Calculated properties

W2MoO9 [Cmmm]
functional: PBE
volume: 15.4 Å³ per atom

In2AlN2As [P3m1]
functional: SevenNet-0 (machine-learned potential)
volume: 17.2 Å³ per atom

RuCo2NiSi8 [R3m], +2.25% biaxial strain in the (0001) plane
functional: PBE
volume: 13.8 Å³ per atom

HfW2Ge3Si3 [I4mm]
functional: r2SCAN
volume: 15.0 Å³ per atom

ordered Si0.5Sn0.5 [I-4m2]
functional: r2SCAN
volume: 21.6 Å³ per atom

ordered Ge0.5Si0.5C [P-6m2], at 4 GPa
functional: GFN1-xTB (tight binding)
remark: doubtful: it relaxed to a cell whose proportions differ from the given one's by over 8%
volume: 15.5 Å³ per atom

Ga4N2PAs [P3m1], +0.75% uniaxial strain along [0001]
functional: MACE-MPA-0 (machine-learned potential)
volume: 16.8 Å³ per atom

KLaTi2O6 [Amm2], at 8 GPa
functional: LDA
volume: 11.1 Å³ per atom

BaPbHf2O6 [P4/mmm], +1.6% biaxial strain in the (001) plane
functional: SevenNet-0 (machine-learned potential)
volume: 14.9 Å³ per atom

hexagonal close-packed Pd, -2% biaxial strain in the (10-10) plane
functional: EAM (force field)
volume: 14.6 Å³ per atom
observed: unstrained Pd (Fm-3m): volume = 14.71 Å³/atom (diffraction)

Ta2NbMoP4 [P3m1]
functional: PBEsol
volume: 15.2 Å³ per atom

Fe3Co2Ni7 [P-4m2]
functional: PBEsol
volume: 10.6 Å³ per atom